{"compound": "Zr4NiN5", "space_group": "I4/m", "method": "PBEsol+SOC", "calculated E_gap [eV]": 0.00}
{"compound": "Ba4CuAuSi6", "space_group": "Fmm2", "method": "LDA", "calculated E_gap [eV]": 0.00}
{"compound": "UO2Br", "space_group": "Cmcm", "method": "HSE06+D3(BJ)", "calculated E_gap [eV]": 2.39}
{"compound": "MoTiGe2Si2", "space_group": "F222", "method": "HSE06", "calculated E_gap [eV]": 0.00}
{"compound": "Mo2PtSe2Te4", "space_group": "P-6m2", "system": "+2% biaxial strain in the (0001) plane", "method": "HSE12", "calculated E_gap [eV]": 0.00}
{"compound": "MgS", "space_group": "F-43m", "method": "vdW-DF-cx", "calculated E_gap [eV]": 3.43}
{"compound": "GeC2N2Se2", "space_group": "P-1", "method": "r2SCAN+rVV10", "calculated E_gap [eV]": 2.11}
{"compound": "Ca3In3Si2TaO14", "space_group": "P321", "method": "HSE06", "calculated E_gap [eV]": 4.62}
{"compound": "Cu2GeTe3", "space_group": "Cc", "method": "MS1", "calculated E_gap [eV]": 0.00}
{"compound": "BiHgSrNa", "space_group": "F-43m", "system": "-4.5% biaxial strain in the (001) plane", "method": "r2SCAN", "calculated E_gap [eV]": 0.48}
{"compound": "Sn2InAg3", "space_group": "P6/mmm", "method": "HSE06", "calculated E_gap [eV]": 0.00}
{"compound": "Pd2Se", "space_group": "P63/mmc", "method": "N12-SX", "calculated E_gap [eV]": 0.00, "measured": "Pd2Se (phase not stated): band gap = 0 eV (a metal, no gap)"}
{"compound": "Si4GeSn3", "space_group": "P3m1", "system": "-0.8% biaxial strain in the (0001) plane", "method": "PBEsol", "calculated E_gap [eV]": 0.00}
{"compound": "HfSnO4", "space_group": "Pmn21", "system": "+3% uniaxial strain along [001]", "method": "HSE06@PBE", "calculated E_gap [eV]": 4.06}
{"compound": "Al2InPSb2", "space_group": "Cm", "method": "HSE06", "calculated E_gap [eV]": 1.19}
{"compound": "In9LaCa2", "space_group": "P4/mmm", "method": "HSE06", "calculated E_gap [eV]": 0.00}
{"compound": "Ag4CaBa3Se2Te2F4", "space_group": "I4mm", "method": "HSE06", "calculated E_gap [eV]": 1.95}
{"compound": "delafossite CuScO2", "space_group": "R-3m", "system": "+1.5% biaxial strain in the (11-20) plane", "method": "HSE06", "calculated E_gap [eV]": 3.64, "measured": "unstrained CuScO2 (3-layer polytype, R-3m): optical gap = 3.88 eV (powder, UV-vis absorption spectra)"}
{"compound": "Sn3Sc2N4", "space_group": "P-3m1", "method": "r2SCAN", "calculated E_gap [eV]": 0.00}
{"compound": "Zn3Mg2Te2O3", "space_group": "P1", "method": "HSE06", "calculated E_gap [eV]": 1.46}
{"compound": "PtReS3Se", "space_group": "P3m1", "system": "on the lattice of TaPtS3Se", "method": "HSE06", "calculated E_gap [eV]": 0.00}
{"compound": "AlGa2Fe6", "space_group": "C2/m", "method": "HSE06", "calculated E_gap [eV]": 0.00}
{"compound": "C10H12N2O8S2", "space_group": "P-1", "system": "-1% biaxial strain in the (001) plane", "method": "r2SCANh", "calculated E_gap [eV]": 4.77}
{"compound": "TiZrHf2N4", "space_group": "C2/m", "system": "+3% biaxial strain in the (100) plane, other dimensions held", "method": "PBEsol", "calculated E_gap [eV]": 0.00}
{"compound": "coronene (C24H12)", "method": "HSE06+D3(BJ)", "calculated E_gap [eV]": 3.06, "measured": "C24H12 (P21/c): optical gap = 2.8 eV (film, 100 nm, electron energy-loss spectroscopy)"}
{"compound": "Zr3O", "space_group": "P-31c", "method": "HSE06", "calculated E_gap [eV]": 0.00}
{"compound": "PdPt2Co8Mn", "space_group": "Amm2", "method": "HSE06", "calculated E_gap [eV]": 0.00}
{"compound": "TaLi7O6", "space_group": "R3", "system": "+4.5% shear strain between [11-20] and [1-100]", "method": "HSE06", "calculated E_gap [eV]": 6.12}
{"compound": "C13H16Ru", "space_group": "P-1", "system": "at 8 GPa", "method": "r2SCAN0", "calculated E_gap [eV]": 5.02}
{"compound": "Al2CuNi3", "space_group": "P3m1", "system": "+2.4% biaxial strain in the (11-20) plane", "method": "HSE06", "calculated E_gap [eV]": 0.00}
{"compound": "WTl6O12", "space_group": "R-3", "method": "GW (G₀W₀@r2SCAN)", "calculated E_gap [eV]": 1.04}
{"compound": "CdSr2RhO5", "space_group": "Immm", "system": "-1.5% biaxial strain in the (001) plane", "method": "PBEsol", "calculated E_gap [eV]": 0.00}